[HSE06] NiSnF6 (R-3), -2% uniaxial strain along [0001]: calculated electronic band gap = 5.37 eV
[N12] HfSi₆C₂Ge₅ (No. 160): calculated electronic band gap = 0.00 eV
[DD-RSH-CAM] 33R-SiC, (0001)-plane biaxial strain: +1.5% (remark: doubtful: the result may have an error that comes from the set-up or the analysis): calculated electronic band gap = 4.03 eV [experimental value: unstrained SiC (33R, R3m): band gap = 3.0 eV (4.2 K)]
[HSE06] Ba₂V₂O₇ (No. 12): calculated electronic band gap = 4.89 eV [experimental value: Ba2V2O7 (P-1): band gap = 3.09 eV (powder, UV-visible absorption edge)]
[TPSS] Ta₂NbV₃ (No. 166): calculated electronic band gap = 0.00 eV
[HSE06] La₂Pt₂Al (No. 71), constrained to the La₂Ni₂Al lattice: calculated electronic band gap = 0.00 eV
[LDA] Cr₂Ta₂C₃ (No. 12), under biaxial strain of +3% in the (010) plane, other dimensions fixed: calculated electronic band gap = 0.00 eV
[LDA+U] Cu₂GaAlO₄ (No. 164), under 12 GPa: calculated electronic band gap = 1.94 eV [experimental value: CuAl0.5Ga0.5O2 (alloy, R-3m) at ambient pressure: band gap = 2.84 eV (optical absorption)]
[HSE06] Fe₂CoIr₆ (No. 162), (0001)-plane biaxial strain: +4.5% (remark: doubtful: the cell isn't fully relaxed): calculated electronic band gap = 0.00 eV
[r2SCAN] In4Al2AsBi5 (P3m1), on the lattice of In4Al2AsSb5: calculated electronic band gap = 0.00 eV
[SOGGA] Sc₂NiAg (No. 123): calculated electronic band gap = 0.00 eV
[HSE06] Mg₂Cd₃Se₅ (No. 119), (001)-plane biaxial strain: +0.5%: calculated electronic band gap = 2.24 eV
[HSE06] BaPtTe₆ (No. 2): calculated electronic band gap = 0.90 eV
[evGW0@r²SCAN] MgHg2ZnTe4 (Pmm2): calculated electronic band gap = 1.19 eV
[MGGAC] HgBeZn₂S₂Se₂ (No. 3), under +4.5% shear between [001] and [010]: calculated electronic band gap = 2.20 eV
[LDA] YK2BiSeS3 (Pm), on the lattice of YTl2BiSeS3: calculated electronic band gap = 1.94 eV
[HSE06] CaCo₂Ge₂ (No. 139), constrained to the BaCo₂Ge₂ lattice: calculated electronic band gap = 0.00 eV
[HSE06+D3(BJ)] SiGeS₂Se₂ (No. 4): calculated electronic band gap = 2.93 eV
[HSE06] Hf₄PdPt₃Ge₄ (No. 215): calculated electronic band gap = 1.19 eV
[HISS] Ge₅S₂Se₂Te (No. 160): calculated electronic band gap = 0.58 eV
[HISS] Zr₂PbGeS₆Se₂ (No. 8), (100)-plane biaxial strain: +1%: calculated electronic band gap = 1.40 eV
[HSE06] InTaO₄ (No. 12), uniaxial strain ∥ [010]: -0.75%: calculated electronic band gap = 5.19 eV
[HSE06] ZnSiN2 (R3m), at 9 GPa: calculated electronic band gap = 2.24 eV
[PBEsol] Pd₂CuSn₄ (No. 166), under +5.4% shear between [0001] and [1-100]: calculated electronic band gap = 0.00 eV
[DD-r²SCANH] Li2InGaSe4 (I-4), +3% uniaxial strain along [001]: calculated electronic band gap = 3.40 eV
[DD-r²SCANH] wurtzite BeSe, under +4.5% shear between [1-100] and [11-20]: calculated electronic band gap = 4.34 eV [experimental value: unstrained BeSe (F-43m): band gap = 4.2 eV]
[HSE06] SnGePAs (R3m), on the lattice of ZnGePAs: calculated electronic band gap = 0.00 eV
[SOGGA] Ga₅N₃As₂ (No. 160), (10-10)-plane biaxial strain: +2%: calculated electronic band gap = 0.00 eV
[HSE06] Au₂HgSnS₃Te (No. 8) (remark: doubtful): calculated electronic band gap = 0.37 eV
[TM] NaBaAgVSe₄ (No. 82): calculated electronic band gap = 0.00 eV
[r2SCAN] Mg4PAsI2 (P2/m): calculated electronic band gap = 1.25 eV
[LDA] YTa2Ni2 (I4/mmm): calculated electronic band gap = 0.00 eV